Ag3AsSe3 (space group R3c) | HSE06 | calculated bandgap: 1.46 eV
Sr3MgGa2 (space group P4/mmm) | r2SCAN | σ_abs/V for a small spherical nanoparticle in water at λ = 400–700 nm: 34 μm²/μm³ | σ_abs/V for a small spherical nanoparticle in water at λ = 700–1350 nm: 5.8 μm²/μm³
Mn1 S6 Tl2 Zr2 (space group #12) | r²SCAN+rVV10 | convex hull distance ΔE_hull: 2 meV atom⁻¹ | E_coh per atom: 4.84 eV atom⁻¹ | D_calc: 5.19 g/cm3 | formation energy with SOC: -1.302 eV atom⁻¹
calcium tin oxide (CaSnO3) (space group #167) | HSE06 | calculated bandgap: 4.09 eV [measured: CaSnO3 (Pnma): band gap 4.4 eV (powder, diffuse reflectance)]
Cs4 O3 Pb1 (space group #4) | r²SCAN+rVV10 shifted to the HSE06 gap | n∞: 1.99 | ion-clamped dielectric constant: 3.94 | real part of the complex refractive index at 589 nm: 2.09 | zero-frequency electronic birefringence Δn(0): 0.043 | double refraction for 589 nm light: 0.068 | Abbe no.: 9.7
B1 Ba1 Cu1 O5 Sm1 (space group #100) | r²SCAN+U | V/N: 12.5 Å³ per atom
Fe1 Pt2 Rh1 (space group #123) | r2SCAN | σ_abs/V for a small spherical nanoparticle in water at λ = 400–700 nm: 10 μm²/μm³ | σ_abs/V for a small spherical nanoparticle in water at λ = 700–1350 nm: 3.2 μm²/μm³
Mg1 S4 Zr2 (space group #10) | r2SCAN | DOS at the Fermi level: 0.36 per eV per atom
Ga1 Sn2 Zn1 (space group #160) | r2SCAN | hyperbolic window width: 0.00 eV | interband ε2 averaged over 800–2500 nm: 83
F6 Li1 Mn1 V1 (space group #150) | r²SCAN+U | net magnetic moment μ: 0.33 μ_B/atom
lammerite (cupric arsenate) (space group #14) | r²SCAN+U | average Cu Bader charge: 1.30 e | average As Bader charge: 2.82 e | average O Bader charge: -1.19 e
Cu1 O9 Sb2 Sr3 (space group #12) | r2SCAN | effective electron mass in the a direction: 0.84 m_e | b-axis electron effective mass: 0.84 m_e | out-of-plane (⊥ ab) electron effective mass m*: 2.2 m_e
Cr4 Se8 Sr1 (space group #166) | r²SCAN+rVV10 (remark: metallic, and in good metals electrons carry most of the heat) | K/G: 2.02 | longitudinal wave velocity: 3.68 km s⁻¹ | transverse sound velocity: 2.01 km s⁻¹ | Debye velocity: 2.24 km s⁻¹ | Debye temp.: 229 K | theoretical minimum κL: 0.51 W m-1 K-1
In7 La3 Ni2 (space group #65) | r2SCAN | Ni–In nearest-neighbor distance: 2.53 Å | La–In nearest-neighbor distance: 3.27 Å
Nb2CAs MAX phase | r2SCAN | DOS at the Fermi level: 0.33 per eV per atom
lutetium cobaltite perovskite (space group #62) | r²SCAN+U | pressure derivative of the band gap: 4.3 meV/GPa | calculated band-gap deformation potential dE_g/d ln V: -0.99 eV | calculated volume deformation potential of the minimum direct band gap: -0.24 eV | incompressibility K: 230 GPa
CsKVS3 (space group C2/m) | r²SCAN+rVV10 | 46 component of the elastic stiffness tensor in Voigt notation: -1.1 GPa
F7 Na2 Tc1 (space group #15) | r2SCAN | average Na Bader charge: 0.92 e | average Tc Bader charge: 2.71 e | average F Bader charge: -0.65 e
Ge2 Rh3 Y1 (space group #194) | r2SCAN | Y-4d N(EF) per eV per Y atom: 0.36 | Rh-4d N(EF) per eV per Rh atom: 0.31 | Ge-4s N(EF) per eV per Ge atom: 0.031 | Ge-4p N(EF) per eV per Ge atom: 0.27
CrVO4 (space group Imma) | r²SCAN+U | spacing between the uppermost valence band and the next one of like spin: 0.02 eV
Cu1 In1 La1 Zn1 (space group #216) | r2SCAN | formation energy from the elements: -0.36 eV atom⁻¹
H12 Sb1 Tl7 (space group #6), 121Sb Mössbauer spectrum | r2SCAN | Sb isomer shift relative to InSb: -1.24 mm/s | quadrupole coupling eQV_zz at the Sb site: -2.04 mm/s | EFG tensor eigenvalue Vzz for Sb: 4.65 ×10²¹ V/m² | (Vxx − Vyy)/Vzz at the Sb site: 0.44
Ga2Te2Se (space group Imm2) | r²SCAN+rVV10 | conduction-band density-of-states effective mass: 0.59 m_e | NC (300 K): 1.2e+19 per cm³ | E_CB2 − E_CB1: 0.10 eV | effective mass of holes: 0.64 m_e | valence-band density-of-states effective mass: 1.8 m_e | hole effective density of states (Nv) at 300 K: 5.8e+19 per cm³
Al1 Ir1 Mg1 Ni1 (space group #216) | r2SCAN | real relative permittivity (n² − k²) at 633 nm: -8.0 | ε2 at 633 nm: 15